First-principles data

When AlBPN (Pmc21) is calculated with HSE06@PBE, the calculated band gap is 1.50 eV.
When the (10-10) surface of w-BN (P63mc) (8.8 Å film) is calculated with DFT-r2SCAN, the calculated band gap is 4.28 eV. As measured, bulk BN (phase not stated) has a band gap of 6.4 eV (300 K, indirect).
When ordered CdS0.5Se0.5 (P3m1, no. 156) is calculated with vdW-DF-cx, the calculated band gap is 0.80 eV.
We ran DFT-r2SCAN on ordered SrAl0.5Ga0.5Ge (Pmm2, no. 25) and found that its calculated band gap is 0.00 eV.
We ran r2SCAN+D3(BJ) on a (110)-oriented B2 caesium bromide surface (thickness t = 6.0 Å) and found that its calculated band gap is 4.77 eV. When bulk CsBr (Pm-3m) is measured, the band gap is 7.3 eV.
When a 2D form of 3R-tungsten(IV) sulfide (2 ML) is calculated with HSE06@PBE, the calculated band gap is 1.95 eV. As measured, WS2 (R3m) has an optical gap of 2.12 eV (nanostructure, 1 layer, 12 K, reflection contrast).
We ran HSE06@PBE on a sheet of SnSSe (P21/m) (1 layer) and found that its calculated band gap is 1.69 eV. When SnSSe (alloy, P-3m1) is measured, the band gap is 1.59 eV (nanostructure, diffuse reflectance).
We ran DFT-r2SCAN on a (10-11)-oriented trigonal tellurium surface (P3121, no. 152) (thickness t = 19.2 Å) and found that its calculated band gap is 0.00 eV. Experiment gives bulk Te (P3121) a band gap of 0.32 eV (298 K).
When ordered In0.5Ga1.5O3 (R3, no. 146) is calculated with DFT-PBEsol, the calculated band gap is 2.10 eV. As measured, In0.5Ga1.5O3 (alloy, monoclinic beta-Ga2O3 type (dominant), C2/m) has a band gap of 4.55 eV (film).
We ran PBE0 on ordered Si3Sn1.5Ge0.5C (P3, no. 143) and found that its calculated band gap is 1.69 eV.
We ran DFT-r2SCAN on chromium(III) vanadate-III and found that its calculated band gap is 1.40 eV. Experimentally, it has a band gap of 2.62 eV (orthorhombic CrVO4-type (phase III), powder, 300 K, optical absorption).
When a (11-20)-oriented Al2NP surface (P3m1, no. 156) (thickness t = 6.9 Å) is calculated with DFT-HSE06, the calculated band gap is 2.42 eV.
When Al4GaAs2Sb3 (Cm) is calculated with DFT-r2SCAN, the calculated band gap is 0.82 eV.
We ran HSE06@PBE on Cd4Te3Se (P-43m) and found that its calculated band gap is 1.32 eV.
We ran HSE06@PBE on a 2D form of antimony(III) sulfide (C2/m, no. 12) (1L) and found that its calculated band gap is 1.94 eV. Measurements on bulk Sb2S3 (orthorhombic) find a band gap of 1.7 eV (0 K, approximate).
When the (110) surface of CsCl-type CsI (Pm-3m) (16.5 Å film) is calculated with HSE06@PBE, the calculated band gap is 4.23 eV. In experiments on bulk CsI (CsCl type, Pm-3m), the band gap is 6.1 eV.
We ran DFT (LDA) on a (101)-oriented LaRu2P2 surface (I4/mmm, no. 139) (thickness t = 11.3 Å) and found that its calculated band gap is 0.00 eV. In the lab, bulk LaRu2P2 (I4/mmm) shows a band gap of 0 eV (a metal, no gap).
We ran HSE03 on a 2D form of germanium(II) telluride and found that its calculated band gap is 1.04 eV.
When Bi2Sb4Se3Te6 (C2/m, no. 12) is calculated with HSE06@PBE (remark: doubtful: the step to a band edge, which was taken from another method's bands, may not hold here), the calculated band gap is 0.00 eV.
We ran DFT-PBE on W3Pd2GeSi3 (Fmm2, no. 42) and found that its calculated band gap is 0.00 eV.
We ran DFT-PBEsol on CoAgSn2 (Pmn21, no. 31) and found that its calculated band gap is 0.00 eV.
When a (10-10)-oriented wurtzite aluminium nitride surface (thickness t = 8.1 Å) is calculated with HSE06@PBE, the calculated band gap is 3.75 eV. As measured, bulk AlN (P63mc) has a band gap of 6.19 eV (7 K).
We ran DFT-PBEsol on a (001)-oriented InTaS2Se2 surface (P21/c, no. 14) (thickness t = 9.5 Å) (remark: doubtful: the gap is so narrow that the bands may be crossed or inverted) and found that its calculated band gap is 0.09 eV.
We ran DFT (LDA) on a 2D form of Bi2Te2Se (R-3m, no. 166) (1L) and found that its calculated band gap is 0.79 eV. Experimentally, bulk Bi2Te2Se (kawazulite, rhombohedral tetradymite-type, R-3m) has a band gap of 0.3 eV (single crystal, 295 K, infrared reflectance with Kramers-Kronig analysis).
When ordered W0.5Mo0.5S0.5Se1.5 (Pmn21, no. 31) is calculated with GW (G0W0@PBE), the calculated band gap is 1.15 eV.
When ordered Hf0.25Ti0.75O2 (C2/m, no. 12) is calculated with PBE0, the calculated band gap is 4.25 eV.
We ran HSEsol on a (111)-oriented elemental silicon-I surface (15.8 Å film with H-terminated surfaces) and found that its calculated band gap is 1.48 eV. Experiment gives bulk Si (diamond cubic, Fd-3m) a band gap of 1.12 eV (300 K, absorptance spectroscopy with Tauc analysis).
We ran DFT-PBEsol on Al3In3WO12 (R3, no. 146) and found that its calculated band gap is 2.79 eV.
When TiO2(B) (C2/m) is calculated with HSEsol, the calculated band gap is 4.25 eV. In the lab, it shows a band gap of 3.0 eV (TiO2 (B), n-type).
When a 2D form of SnPtS4 (P2/m, no. 10) (2 ML) is calculated with LDA (VWN), the calculated band gap is 1.13 eV.
When a (11-20)-oriented wurtzite magnesium selenide surface (P63mc, no. 186) (thickness t = 6.3 Å) is calculated with DFT-r2SCAN, the calculated band gap is 3.41 eV. In experiments on bulk MgSe (zincblende, F-43m), the band gap is 4.0 eV.
We ran HSEsol on a 2D form of Mo3S4SeTe (Cm, no. 8) (2 ML) and found that its calculated band gap is 1.38 eV.